- Pt₄Cd (space group R3̄m): PET-OMAD-S (machine-learned potential) frequency of the lowest Γ-point optical mode (negative values denote imaginary frequencies) 37.81 1/cm
- ZrSiC₂ (space group P3m1): TASK (remark: doubtful) CBM effective mass 0.26 mₑ
- SrPb₅Te₆ (space group C2/m), +4.5% (010) biaxial strain, out-of-plane dimension fixed: hybrid DFT (HSE06) computed band-gap energy 1.62 eV
- ZrW3Ge2 (space group I4mm): DFT-LDA (remark: doubtful: it includes the strain energy of another functional's geometry) ΔEf -0.05 eV/atom
- MgCd₄Hg₃S₈ (space group P3m1): DFT (r2SCAN) (remark: without LO-TO splitting) highest Γ-point phonon frequency 363 1/cm
- KAuSe (space group Cmcm): hybrid DFT (HSE06) computed band-gap energy 2.79 eV
- Au₂Cd₃ (space group P3̄m1): DFT (PBEsol) frequency of the lowest Γ-point optical mode (negative values denote imaginary frequencies) 60.03 1/cm
- thortveitite-type Lu₂Si₂O₇, ε_biax = -3% in the (100) plane: DFT (r2SCAN) atomic volume 12.1 Å^3/atom; vs measured: unstrained Lu2Si2O7 (C2/m): volume = 12.51 Å³/atom (293 K, diffraction)
- BaSrAg (space group I4mm): hybrid DFT (HSE06) bulk modulus B0 16 GPa
- AgNi₂AlO₄ (space group I4̄2m), ε_biax = +1.2% in the (110) plane: SevenNet-l3i5 (machine-learned potential) frequency of the lowest Γ-point optical mode (negative values denote imaginary frequencies) 49.55 1/cm
- AgCuF₆ (space group P312): SevenNet-l3i5 (machine-learned potential) elastic stiffness coefficient c44 25.84 GPa, polycrystalline Poisson's ratio ν (Hill average) 0.334, isotropic aggregate VP 4.103 km s⁻¹, aggregate shear-wave velocity VS 2.047 km s⁻¹, Debye temperature from elastic constants 292.0 K
- antiperovskite Na₃TeH: hybrid DFT (HSE06) computed band-gap energy 3.53 eV
- TaNiRhZn (space group I4̄m2): DFT (r2SCAN) (remark: doubtful) Drude plasma energy ħω_p averaged over directions 1.651 eV, in-plane Drude plasma frequency 1.810 eV, orientation-averaged ρλ product 89.40 10⁻¹⁶ Ω m², basal-plane ρλ 77.42 10⁻¹⁶ Ω m²
- MgSc₂SeSTe₂ (space group P1): DFT (PBEsol) (remark: without LO-TO splitting) highest Γ-point phonon frequency 331 1/cm
- K₂MnI₅Br (space group I4mm): DFT (PBEsol) computed band-gap energy 0.00 eV
- ZrGeS₃Se (space group Cmc2₁): rVV10 orientationally averaged effective hole mass (harmonic average) 0.527 mₑ, VRH shear modulus G 18.33 GPa, polycrystalline Young's modulus (Hill) 46.08 GPa, polycrystalline Poisson's ratio ν (Hill average) 0.257